Crystal; Symmetry; Case; Method; Remark; Result; experiment
BC8 Ge; -; +1.5% (110) biaxial strain; Tersoff (force field); -; cell volume per atom 21.4 Å³/atom; unstrained Ge (Fd-3m): volume = 22.64 Å³/atom (298 K, diffraction)
Co2AuBi; P21; at 4 GPa; DFT-PBEsol; -; calculated electronic band gap 0.00 eV; -
BiIn2Ni6Sb; #25; -; DFT-r2SCAN; -; calculated electronic band gap 0.00 eV; -
CsKNO8Br; I-4m2; -; SevenNet-0 (machine-learned potential); -; formation enthalpy -0.39 eV per atom; -
ZnO; F-43m; +3% biaxial strain in the (111) plane; LDA (VWN); -; electron band mass 0.11 m0; unstrained ZnO (wurtzite, P63mc): electron mass = 0.23 m_e (band mass, high-frequency limit, cyclotron resonance)
InBa2SbSe5; #36; -; DFT-PBEsol; -; formation enthalpy -1.18 eV per atom; -
ordered Sc0.5Al0.5N; #166; +2% (11-20) biaxial strain; DFT-HSE06; -; calculated minimum direct band gap 3.795 eV; -
VGaS2Se2; #10; -; DFT (LDA); doubtful: it includes the strain energy of another functional's geometry; formation enthalpy -0.57 eV per atom; -
CuNi2Mn; #65; ε_[100] = -0.5%, uniaxial; DFT (LDA); doubtful; DOS within ~0.4 eV of E_F 0.887 states/eV per atom; -
Na2H2OSe; #6; -; vdW-DF-C09; -; calculated electronic band gap 2.34 eV; -
Hf2S3Se; P3m1; -; MACE-MPA-0+D3(BJ) (machine-learned potential); -; "Hill shear modulus 25.00 GPa; VRH Young's modulus 62.09 GPa; C11 141.1 GPa; C12 26.56 GPa; C13 8.18 GPa; C33 47.35 GPa"; -
InAlO3; P63/mmc; +1% uniaxial strain along [0001]; PBEsol0; -; calculated minimum direct band gap 4.940 eV; -
ordered InP0.25As0.75; #160; under 4 GPa; GFN1-xTB (tight binding); -; cell volume per atom 26.0 Å³/atom; -
Al2NP; #187; -; PBE+D3(BJ); -; lowest zone-center optical phonon frequency (negative if imaginary) -308.2 1/cm; -
Al5N4As; I-4; -; DFT-r2SCAN; -; cell volume per atom 12.2 Å³/atom; -
Al5NP2As2; R3m; -; DFT-r2SCAN; -; "D_calc 3.108 g/cm3; mean nearest-neighbour distance 2.249 angstrom; unit cell dimension a 3.789 angstrom; lattice parameter c 46.52 angstrom; mean radius of the first coordination shell around the aluminum site 2.315 angstrom"; -